Simulation summary

Within AM05, Ga4PbSi [R3m] is found to have a density of states within about 0.4 eV of the Fermi energy of 0.414 states/eV per atom. Within DFT (PBE), a neutral Si vacancy in YSi2 [P6/mmm] (24-atom cell) is found to have a density of states within about 0.4 eV of the Fermi energy of 0.455 states/eV per atom. Within DFT (PBE), ordered Ni2Ge0.25Si0.75 [Pm] is found to have a density of states within about 0.4 eV of the Fermi energy of 0.434 states/eV per atom. Nb2WV3C3 [R3] was studied in DFT (LDA) (remark: doubtful: the average over energy may be far from the value at the Fermi level itself, and can even change the other way), where its density of states within about 0.4 eV of the Fermi energy equals 0.529 states/eV per atom. Within PBE+D3(BJ), a Se_{S} center (site 3 of 4) in Ta2CuS4 [P3m1] (1/16 substitution) (remark: doubtful) is found to have a density of states within about 0.4 eV of the Fermi energy of 0.343 states/eV per atom. TiCoSi [P31m] was studied in DFT (r2SCAN), where its density of states within about 0.4 eV of the Fermi energy equals 0.624 states/eV per atom. A Nb_{Mo} center in MoSiC2 [P6_3mc] (12.5% Nb-doped) was studied in DFT (LDA), where its density of states within about 0.4 eV of the Fermi energy equals 0.428 states/eV per atom. Within DFT (LDA), a neutral Zr-on-Mo antisite in ZrMo2 [I41/amd] (under -0.8% of biaxial strain in the (001) plane, 24-atom cell) is found to have a density of states within about 0.4 eV of the Fermi energy of 0.695 states/eV per atom. Cu substituting for Co (site 1 of 2) in Fe4Co3Ni [P4/mmm] (16.7% Cu) was studied in DFT (PBE), where its density of states within about 0.4 eV of the Fermi energy equals 0.953 states/eV per atom, its spin polarization near the Fermi level equals -66.82 %, its total spin magnetic moment of the cell equals 31.92 Bohr magnetons and its highest spin moment of any atom equals 2.750 Bohr magnetons. Within SCAN, PtAuGe8 [C222] (remark: doubtful) is found to have a density of states within about 0.4 eV of the Fermi energy of 0.332 states/eV per atom. A neutral Nb vacancy in a sheet of NbS2 (36-atom cell) was studied in revPBE (remark: doubtful: the average over energy may be far from the value at the Fermi level itself, and can even change the other way), where its density of states within about 0.4 eV of the Fermi energy equals 0.642 states/eV per atom. Within RPBE, Ti4Mn2BeOs [P4/mmm] (remark: doubtful) is found to have a density of states within about 0.4 eV of the Fermi energy of 0.828 states/eV per atom. Within DFT (PBEsol), Ni [Fm-3m] is found to have a density of states within about 0.4 eV of the Fermi energy of 1.490 states/eV per atom, a spin polarization near the Fermi level of -67.42 % and a highest spin moment of any atom of 0.688 Bohr magnetons. Experiment gives it an ordered moment of 0.6 μB (for Ni, reduced to saturation at 0 K). Within DFT (PBE), Hf9Zr [P-6m2] is found to have a density of states within about 0.4 eV of the Fermi energy of 0.898 states/eV per atom. PtNiGe2 [Pmn2_1] was studied in DFT (LDA), where its density of states within about 0.4 eV of the Fermi energy equals 0.310 states/eV per atom. A neutral V_{Ge} center (next to 3 Co and 6 Ti) in Ti3Co3Ge2Si [P3] (27-atom simulation cell) was studied in vdW-DF-cx, where its density of states within about 0.4 eV of the Fermi energy equals 0.697 states/eV per atom.